With PET-OMat-S (machine-learned potential), we obtain for MoPdGe (P-62m) (ε_biax = +1.5% in the (10-10) plane) an energy relative to the unstrained cell of 5.189 meV/atom and a mean in-plane stress, positive in tension of 3.424 GPa.
Calculations on 3R-AgNiO2 (R-3m) (-1.6% uniaxial strain along [11-20]) with PBE yield a lattice constant a of 2.975 Å, a lattice constant c of 18.53 Å, a density of 7.065 g/cm³, a mean distance to the nearest neighbour of 1.986 Å, a shortest distance from Ni to its first shell of neighbours of 1.943 Å and a longest distance from Ni to its first shell of neighbours of 2.004 Å. Experimentally, unstrained AgNiO2 (R-3m) has a = 2.939, c = 18.37 Å (diffraction).
Calculations on LiMnBi2 (P4/nmm) with PW91 (remark: not the ground state) yield a density of states within about 0.2 eV of the Fermi level of 0.709 states/eV per atom, a spin polarisation near the Fermi level of -22.95 % and a largest spin moment on one atom of 3.224 μB.
Calculations on InC (P63/mmc) with optB86b-vdW yield a volume of 16 Å³/atom.
With LDA+U, we obtain for a nanosheet of NiClI (ε_biax = +2.4% in plane) (remark: doubtful) a net moment of 0.7 μB/atom.
Calculations on Na2Sb2TeSe3 (Pm) (ε_biax = -1% in the (001) plane) with PBEsol yield a lattice constant a of 7.122 Å, a lattice constant b of 4.118 Å, a lattice constant c of 7.583 Å, a density of 5.143 g/cm³, a mean distance to the nearest neighbour of 2.896 Å and a shortest distance from Na to its first shell of neighbours of 2.923 Å.
Calculations on LaGeAs (I-4m2) with PBEsol yield a computed band gap of 0.0 eV.
Calculations on Mg3Al2O6 (R3m) with rigid-ion Morse (force field) yield a bulk modulus of 172 GPa.
With PBE, we obtain for SrCd3O4 (Pm-3m) (on the lattice of SrEu3O4) a bulk modulus of 56 GPa.
Calculations on a nanosheet of SnSSe (ε_biax = +3% in plane) with HSE06@PBE yield a computed smallest direct gap of 2.058 eV.
Calculations on cubic double perovskite Sr2GaSbO6 with rSCAN (remark: doubtful) yield a hole mass (harmonic mean over directions) of 0.992 m_e.
With AM05, we obtain for B2 RuAl (Pm-3m) a volume of 13 Å³/atom. When it is measured, the volume is 13.39 Å³/atom (diffraction).
Calculations on SnSi4CGe4 (R3m) with LAK yield a density of states within about 0.2 eV of the Fermi level of 0.085 states/eV per atom.
Calculations on willemite-II Si3N4 (I-43d) (ε_biax = +2.4% in the (111) plane) with GFN1-xTB (tight binding) yield a volume of 11 Å³/atom. As measured, unstrained Si3N4 (P63/m) has a volume of 10.39 Å³/atom (150 K, diffraction).
With GFN1-xTB (tight binding), we obtain for 1T-WSe2 (P-3m1) a density of states within about 0.2 eV of the Fermi level of 0.260 states/eV per atom, a mean Fermi velocity of 4.864 10⁵ m/s, a shear modulus (Hill average) of 41.78 GPa, a Young's modulus (Hill average) of 102.4 GPa, an energy relative to the trigonal prismatic (2H) structure of 214.8 meV/atom and a Poisson's ratio (Hill average) of 0.225. Experiment gives WSe2 (P63/mmc) a Young's modulus of 258.6 GPa (monolayer).
Calculations on Ti2Ta2Si3Ge (Pmm2) with PBEsol yield an energy of formation of -0.4 eV/atom.
Calculations on a nanosheet of Bi2Se3 with PBE yield an electron affinity of 5.1 eV.
Calculations on CsRbO (F-43m) (-1% biaxial strain in the (001) plane) with HSE06@PBE yield a computed smallest direct gap of 3.694 eV.
Calculations on Li2TiWO6 (R3) (at 6 GPa) with PBE yield a computed smallest direct gap of 3.702 eV.
With PBE+D3, we obtain for MgZnO2 (R-3m) (+2.4% [0001] uniaxial strain, lateral dimensions fixed) a hole mass (harmonic mean over directions) of 1.082 m_e, an energy relative to the unstrained cell of 4.994 meV/atom and a uniaxial stress, positive in tension of 7.299 GPa.
With PBE, we obtain for K2MgNiF6 (Fm-3m) (at 5 GPa) a density of 3.634 g/cm³, a mean distance to the nearest neighbour of 2.144 Å and a mean distance from the Ni site to its 4 nearest neighbours of 2.004 Å.
Calculations on WMo (Cmmm) (under biaxial strain of +4.5% in the (010) plane, other dimensions fixed) with LDA yield a computed band gap of 0.0 eV.
With PBE, we obtain for In3P2As (C222) (remark: doubtful: the gap is so narrow that the bands may be crossed or inverted) a computed band gap of 0.1 eV.
With MACE-MPA-0 (machine-learned potential), we obtain for ZnPtAgGa (F-43m) a lowest optical phonon at the zone centre (negative if imaginary) of 77.22 cm⁻¹.
Calculations on hexagonal La2O3 (P-3m1) (ε_biax = -0.8% in the (0001) plane) with TPSS yield a mean electron mass of 1.26 m_e.
Calculations on TaNbO5 (C2/m) (at 6 GPa) with r²SCAN yield a longest distance from O to its first shell of neighbours of 2.157 Å and a change in volume of -2.531 %.
With PET-OMat-S (machine-learned potential), we obtain for Zr3Si3N8 (R-3m) a volume of 11 Å³/atom.
With EAM (force field), we obtain for L12 Cu3Al (Pm-3m) an energy relative to the Pmmm structure of -69.23 meV/atom.
With HSE06, we obtain for a sheet of WTiS2Te2 a computed band gap of 0.0 eV.
With LDA, we obtain for Al4P2AsSb (Pmm2) an energy of formation of -0.4 eV/atom.
With r²SCAN, we obtain for MgZn3O4 (Pm) a shortest distance from Mg to its first shell of neighbours of 1.958 Å and a longest distance from Mg to its first shell of neighbours of 1.966 Å.
With PBEsol, we obtain for tetragonal MgF2 (ε_biax = -1.2% in the (001) plane) an energy relative to the unstrained cell of 1.853 meV/atom and a mean in-plane stress, positive in tension of -2.261 GPa.